r²SCAN run on SnSi7C8 [Cm, #8], neutral missing carbon atom (site 5 of 8), cell size N_atoms = 32 finished: mean outward shift of the defect site's first shell of neighbours = 0.080 Å, largest shift of a host atom = 0.103 Å
PBEsol run on CoFe [Imma, #74], (001) face, film thickness 15.9 Å finished: theoretical band gap = 0.00 eV [lab value: bulk CoFe (phase not stated): band gap = 0 eV (metallic, no gap)]
HSE06@PBE run on 1T-HfSe2 [P-3m1], sheet, 3 layers finished: ionization potential = 5.89 eV
PBE run on Li5Sn2 [R-3m], (0001) surface, 19.8 Å film finished: work function = 3.54 eV
PBE+D3(BJ) run on In2TeSe [R3m, #160], sheet, 1 layer thick finished: cleavage energy = 0.31 J/m²
PBE run on TiNbW2Al12 [I4/mmm], neutral Nb-on-W antisite, 32-atom cell finished: density of states within about 0.4 eV of the Fermi level = 0.268 states/eV per atom
MACE-MPA-0 (machine-learned potential) run on Ca2Au2Pb [P4/mbm, #127], indium-on-lead substitution, 1 out of 6 finished: substitution energy = -0.08 eV
SevenNet-0 (machine-learned potential) run on Ag4I3Br [Pm-3m, #221] finished: bulk modulus = 38 GPa
PBE run on Fe2SeTe [P-6m2] finished: net moment = 1.12 μB per atom
r²SCAN run on Cd2Hg2SeTe3 [R3m], (11-20) surface, 11.6 Å film finished: surface energy = 0.21 J/m²
PBE run on GaAl2NP2 [I-4m2, #119] finished: lattice constant a = 3.665 Å, lattice constant c = 14.96 Å, density = 3.300 g/cm³, mean distance to the nearest neighbour = 2.177 Å, shortest distance between two atoms = 2.029 Å
PBEsol run on GaLu3O6 [R3, #146] finished: mean electron mass = 0.37 electron masses
PBE run on InAlSb2 [P3m1, #156], (11-20) face, film thickness 4.5 Å finished: theoretical smallest direct gap = 1.487 eV
MACE-MPA-0+D3(BJ) (machine-learned potential) run on Ge3N4 [P31c, #159], neutral missing nitrogen atom (site 3 of 4), 28-atom simulation cell, N-rich chemical potentials finished: defect formation energy = 2.15 eV
PBE+D3(BJ) run on InSb3SeTe5 [Pm, #6] finished: lattice constant a = 7.276 Å, lattice constant b = 4.228 Å, lattice constant c = 10.01 Å, density = 6.621 g/cm³, mean distance to the nearest neighbour = 2.954 Å, β of the conventional cell = 102.9 °
r2SCAN+rVV10 run on Sr2ZrTiO6 [I4/m, #87] (remark: doubtful: it includes the strain energy of another functional's geometry) finished: energy of mixing from SrTiO3 and SrZrO3 in the I4/mcm structure = 8.261 meV/atom
PBE run on ZnGeO3 ilmenite, gallium-on-germanium substitution, 1 out of 8 finished: largest spin moment on one atom = 0.073 μB
PBE run on Rh, (111) film, t ≈ 11 Å, outermost Rh atoms replaced with Pt finished: theoretical band gap = 0.00 eV
PBEsol run on ZnS [Cm], neutral S interstitial, 30-atom cell, Zn-rich finished: defect formation energy = 3.92 eV
PBEsol run on rutile GeO2 [P4_2/mnm, #136], (110) face, film thickness 12.5 Å finished: surface energy = 1.01 J/m²
PBE run on HfC, (001) film, t ≈ 12 Å, outermost Hf atoms replaced with Zr finished: work function = 3.93 eV
PBE run on La2ScAlO6 [R-3, #148], (11-20) face, film thickness 8.4 Å finished: theoretical band gap = 3.65 eV
PBEsol run on Pd4TeSeS6 [P1, #1] finished: mean distance from Te to its 3 nearest neighbours = 2.514 Å
SCAN run on Nb3CN2 [P6_322, #182] finished: density of states within about 0.4 eV of the Fermi level = 0.326 states/eV per atom
r2SCAN+D3(BJ) run on tiemannite (HgSe), (110) face, film thickness 10.9 Å finished: electron affinity = 4.90 eV
r2SCAN+D3(BJ) run on PtAu [P4/mmm, #123] finished: density of states within about 0.4 eV of the Fermi level = 0.700 states/eV per atom
LDA run on alpha-SnSe [Pnma], sheet, 3 layers finished: electron affinity = 3.94 eV [lab value: SnSe (orthorhombic (GeS-type, Pnma)): electron affinity = 4.03 eV ((100) face, photoemission plus optical absorption)]
PBEsol run on AlBN2 [Cm, #8], (010) face, film thickness 8.2 Å finished: ionization potential = 4.81 eV
BLYP run on TaNbN2 [Pmm2], (010) surface, 13.2 Å film (remark: doubtful: it includes the strain energy of another functional's geometry) finished: surface energy = 2.59 J/m²
LDA run on In2SeS [R3m, #160], sheet, 1 layer thick (remark: doubtful) finished: ionization potential = 6.32 eV
PBE run on GeSn5N8 [Pm, #6] finished: lattice constant a = 8.701 Å, lattice constant b = 3.409 Å, lattice constant c = 8.802 Å, density = 5.686 g/cm³, mean distance to the nearest neighbour = 1.998 Å, β of the conventional cell = 119.5 °
HSE06@PBE run on Li3Ga2AlO6 [C2/m], (100) surface, 8.6 Å film finished: theoretical smallest direct gap = 3.865 eV